First-principles data

Task: estimate the HISS result for K3Ag3SbAs (R3m) (at a pressure of 4.5 GPa).
Answer: calculated E_gap 1.6 eV

Task: estimate the DFT-HSE06 result for KNbO3 (Pm-3m).
Answer: calculated E_gap 2.8 eV

Experiment gives unstrained SnTe (Fm-3m) a volume of 31.55 Å³/atom (diffraction).
Q: What does AM05 give for rock-salt SnTe (Fm-3m) (under uniaxial strain of -0.8% in the [001] direction)?
A: The volume per atom is 31 Å³/atom.

Q: What does optB88-vdW give for LaLuV2O8 (I-4m2) (under biaxial strain of -0.8% in the (100) plane)?
A: The calculated E_gap is 3.0 eV.

Task: estimate the DFT-PBEsol result for Cd8Ge (I4/mmm).
Answer: volume per atom 21 Å³/atom

Task: estimate the SevenNet-0 (machine-learned potential) result for Co9Cu5 (Amm2) (+1.2% biaxial strain in the (001) plane).
Answer: volume per atom 11 Å³/atom

Task: estimate the DFT-r2SCAN result for MgAg2GeS4 (I-42m).
Answer: formation energy per atom -0.6 eV atom⁻¹

Task: estimate the DFT-r2SCAN result for SiN2 (Pa-3).
Answer: electron effective mass m* 0.64 m₀

Q: What does SevenNet-0 (machine-learned potential) give for Cu2TiN2 (P-3m1)?
A: The formation energy per atom is -0.4 eV atom⁻¹.

Task: estimate the DFT-PBEsol result for Mg3LaY2Ag3 (Amm2).
Answer: volume per atom 24 Å³/atom

Task: estimate the r2SCAN+SOC result for Au6Sn5 (C2/c) (under biaxial strain of +1.5% in the (001) plane).
Answer: calculated E_gap 0.0 eV

Task: estimate the DFT-PBEsol result for W3MoO12 (Pmmm) (-1.6% biaxial strain in the (010) plane).
Answer: energy relative to the unstrained structure 10.53 meV atom⁻¹ and avg. in-plane stress (+ = tension) -7.550 GPa

Q: What does mBEEF give for Ta2VO6 (P42/mnm) (under biaxial strain of +2% in the (100) plane) (remark: not the ground state)?
A: The largest on-site spin moment is 2.546 μ_B, the energy relative to the unstrained structure is 8.502 meV atom⁻¹ and the avg. in-plane stress (+ = tension) is 5.851 GPa.

Q: What does DFT (LDA) give for MnFe3Co3Pt (P4mm) (remark: not the ground state; doubtful)?
A: The frequency of the lowest Γ-point optical mode (negative values denote imaginary frequencies) is 138.1 cm^-1.

Task: estimate the DFT (LDA) result for calcite-type InBO3 (ε = +2% along [1-100], all other strain components zero).
Answer: electron effective mass m* 0.45 m₀

Task: estimate the DFT-PBEsol result for Co5B2 (C2/c).
Answer: volume per atom 9 Å³/atom

Q: What does DFT (LDA) give for 3R-CuInO2 (under uniaxial strain of -1% in the [1-100] direction)?
A: The energy relative to the unstrained structure is 0.547 meV atom⁻¹ and the uniaxial tensile stress (negative in compression) is -1.309 GPa.

Task: estimate the DFT-r2SCAN result for Ag5Au2 (C2/m).
Answer: shortest bond length from Au to its first coordination sphere 2.892 Å and distance from Au to its farthest first-shell neighbor 2.955 Å

Task: estimate the MACE-MPA-0 (machine-learned potential) result for BaZrSn2O6 (P4mm).
Answer: frequency of the lowest Γ-point optical mode (negative values denote imaginary frequencies) -125.8 cm^-1

Q: What does DFT-PBEsol give for NiAg7 (Fm-3m)?
A: The electronic DOS in a window of about ±0.4 eV centered on the Fermi energy is 0.385 states/eV per atom, the G_VRH is 40.17 GPa, the Young's modulus (Voigt–Reuss–Hill average) is 109.1 GPa, the highest zone-center phonon frequency of the computed cell is 203.5 cm^-1, the Poisson's ratio from the Hill-averaged bulk and shear moduli is 0.358 and the aggregate compressional wave velocity VP is 4.131 km s⁻¹.

Q: What does DFT-PBEsol give for Hf3NiO (Cmcm)?
A: The volume per atom is 15 Å³/atom.

As measured, unstrained C14H18Au2Cl4N2 (C2/m) has a volume of 11.88 Å³/atom (298 K, diffraction).
Task: estimate the r2SCAN+D3(BJ) result for C14H18Au2Cl4N2 (C2/m) (under biaxial strain of +0.75% in the (001) plane).
Answer: volume per atom 11 Å³/atom

Task: estimate the PET-OMat-S (machine-learned potential) result for Lu4PdPtN4 (Cmmm).
Answer: volume per atom 14 Å³/atom

Task: estimate the DFT (LDA) result for Cd5S2SeTe2 (I4mm).
Answer: calculated E_gap 0.0 eV

Task: estimate the DFT-HSE06 result for K5AgO2Se (P4/mmm) (under uniaxial strain of +2% in the [001] direction).
Answer: mean transverse strain ε_trans -0.587 %

Task: estimate the OFR2 result for ScTe4 (P4/mcc) (remark: doubtful).
Answer: electronic DOS in a window of about ±0.2 eV centered on the Fermi energy 0.350 states/eV per atom

Task: estimate the DFT-r2SCAN result for Hf3Mn2Pd (P4/mmm).
Answer: lattice constant a 3.189 Å, lattice parameter c 9.596 Å, mass density 12.79 g/cm3 and average nearest-neighbor distance ⟨dNN⟩ 2.715 Å

Task: estimate the DFT (LDA) result for chalcopyrite BeSiN2 (remark: doubtful: it includes the strain energy of another functional's geometry).
Answer: energy relative to the Pca21 phase -116.6 meV atom⁻¹

Q: What does DFT-PBEsol give for Ni7Ge (P-6m2) (under biaxial strain of +2.4% in the (0001) plane)?
A: The net magnetization is 0.3 μB per atom.

In experiments on WO3 (P21/c), the volume is 13.22 Å³/atom (diffraction).
Q: What does DFT-PBEsol give for WO3 (P-421m)?
A: The volume per atom is 14 Å³/atom.

Q: What does DFT-r2SCAN give for In3Ga4P6As (R3m) (under biaxial strain of +1% in the (0001) plane)?
A: The hole effective mass (harmonic mean over directions) is 0.195 m₀, the energy relative to the unstrained structure is 2.650 meV atom⁻¹ and the avg. in-plane stress (+ = tension) is 1.741 GPa.

Task: estimate the r2SCAN50 result for C24H20Si (P-421c) (+0.5% biaxial strain in the (110) plane).
Answer: calculated E_gap 7.5 eV